| crystal | symmetry | case | method | remark | result | lab value |
|---|---|---|---|---|---|---|
| hcp Ta | P6_3/mmc | - | DFT (PBE) | - | volume 18.7 Å³/atom | Ta (P-421m): volume 18.44 Å³/atom (295 K, diffraction) |
| CrCl3 | - | 2D form | RPBE | - | electron affinity 4.99 eV | - |
| AuCuSnBi | P3m1 | - | MACE-MPA-0 (machine-learned potential) | - | bulk modulus 69 GPa | - |
| VTa2NbC4 | Pmm2 | -2.25% [100] uniaxial strain, lateral dimensions fixed | r2SCAN+rVV10 | doubtful: the average over energy may be far from the value at the Fermi level itself, and can even change the other way | density of states within about 0.2 eV of the Fermi level 0.384 states/eV per atom | - |